[DFT (PBEsol)] petříčekite (CuSe2), +1.6% biaxial strain in the (001) plane: lattice parameter a = 5.054 Å, b-axis length = 6.210 Å, unit-cell parameter c = 3.660 Å, crystal density = 6.404 g cm⁻³, average nearest-neighbour interatomic distance = 2.421 Å, shortest Se–neighbor distance in the first coordination shell = 2.370 Å [measured: CuSe2 (Pnnm): a = 5.023, b = 6.196, c = 3.747 Å (diffraction, on the paper's own axes)]
[DFT (PBEsol)] Ge1 Pb2 Se3 (P-3m1) (remark: doubtful): VRH shear modulus G = 35.03 GPa, Hill-averaged Young's modulus = 87.29 GPa, stiffness matrix element C11 = 100.2 GPa, stiffness matrix element C12 = 25.42 GPa, stiffness matrix element C13 = 43.90 GPa, stiffness matrix element C33 = 88.45 GPa
[mBJ] zinc blende HgSe, +1.2% biaxial strain in the (001) plane: calculated bandgap energy = 0.00 eV [measured: unstrained HgSe (F-43m): band gap 0.0 eV (zero-gap material)]
[vdW-DF] MgMnTe2 (Pmn21) (remark: not the ground state): net spin moment = 1.25 Bohr magnetons per atom
[AM05] Al1 O6 Sc1 Y2 (P-6m2): E_f = -3.52 eV/atom
[rSCAN] Se1 Sn1 (Fm-3m), on the lattice of SnS: calculated lowest direct band-gap energy E_dir = 0.354 eV [measured: unstrained Se1 Sn1 (orthorhombic (GeS-type, Pnma)): smallest direct gap 1.07 eV (single crystal, 20 K, photoreflectance)]
[DFT (PBEsol)] kappa-phase Hf9W4S, -2% biaxial strain in the (0001) plane: strain component in the direction normal to (0001) = 2.013 %
[DFT-LDA] Ge2 Mg1 O6 Zn1 (R3), +2.4% uniaxial strain along [11-20] (remark: doubtful): harmonic mean of the directional hole effective masses = 2.362 m₀
[PET-OMAD-S (machine-learned potential)] C1 Ga1 Li1 (F-43m): polycrystalline longitudinal elastic wave velocity v_l = 7.631 km/s, shear sound speed (polycrystalline) = 4.919 km/s, Debye characteristic temperature from elastic data = 745.3 K
[rigid-ion Morse (force field)] orthorhombic tridymite (SiO2) (C2221): atomic volume = 15.2 Å^3/atom [measured: volume 15.08 Å³/atom (diffraction)]
[DFT-LDA] wurtzite AlN (P63mc): Debye characteristic temperature from elastic data = 929.8 K [measured: Debye temperature 1150 K (wurtzite)]
[PBE+D3(BJ)] Pt1 S4 Zr1 (C2/m), -0.75% biaxial strain in the (100) plane: maximum distance from S to its first-shell neighbors = 2.560 Å, strain component in the direction normal to (100) = 0.568 %
[DFT (PBEsol)] ferroelectric orthorhombic ZrO2, +0.5% biaxial strain in the (001) plane: atomic volume = 11.3 Å^3/atom [measured: unstrained ZrO2 (Pca21): volume 11.28 Å³/atom (diffraction)]
[DFT (PBE)] L12 TaIr3 (Pm-3m): DOS near E_F (about ±0.2 eV) = 0.366 states/eV per atom, mean Fermi speed = 6.015 10⁵ m/s, VRH shear modulus G = 215.2 GPa, Hill-averaged Young's modulus = 531.4 GPa, stiffness matrix element C11 = 547.4 GPa, stiffness matrix element C12 = 227.0 GPa
[DFT-LDA] 1T-PtSe2 (P-3m1), +3% biaxial strain in the (0001) plane: DOS near E_F (about ±0.2 eV) = 0.261 states/eV per atom
[DFT-LDA] RbKAl2H8 (Cmmm) (remark: doubtful): harmonic mean of the directional hole effective masses = 0.748 m₀